Calculated properties

Fr2AsCl5 in I4mm, tetragonal, +1.5% biaxial strain in the (001) plane / r²SCAN / V/N 37.5 A^3/atom
HfB in Cmcm, orthorhombic / r²SCAN / transverse elastic wave velocity in the polycrystal 3.812 km s⁻¹ / Debye temperature from elastic constants 532.9 K
Li2Ni3Si in R-3m, rhombohedral / PBEsol / K_0 122 GPa
Mo in Im-3m, cubic, +3% uniaxial strain along [001] / r²SCAN / phonon resistivity ρ_ph perpendicular to c at T = 300 K 5.934 micro-ohm cm / phonon-induced electrical resistivity in the c direction at 300 K 6.047 micro-ohm cm / electron-phonon interaction constant lambda 0.444 / conduction-electron mean free path at 300 K 12.25 nm [measured: Mo (bcc, Im-3m): electron–phonon coupling constant = 0.41 (by McMillan's formula, Coulomb pseudopotential taken as 0.13); unstrained Mo (Im-3m): resistivity = 5 μΩ cm, resistivity = 5.34 μΩ cm (polycrystal, 293 K, handbook value)]
ScPd2Ag in P4/mmm, tetragonal, on the lattice of ScPd2Cu / WC / theoretical bandgap energy 0.00 eV
As2Se3 in C2/m, monoclinic, +3% uniaxial strain along [100], other dimensions held / r2SCAN+D3(BJ) / strain energy 2.010 meV atom⁻¹ / tension-positive uniaxial stress 0.835 GPa
Ti4GaSi in I422, tetragonal / PBEsol (remark: without LO-TO splitting) / maximum zone-center phonon frequency (no LO-TO splitting) 403 cm^-1
Al2GeS in I-42d, -1% biaxial strain in the (110) plane / SevenNet-l3i5 (machine-learned potential) / strain energy 1.307 meV atom⁻¹ / average in-plane stress (tensile positive) -0.919 GPa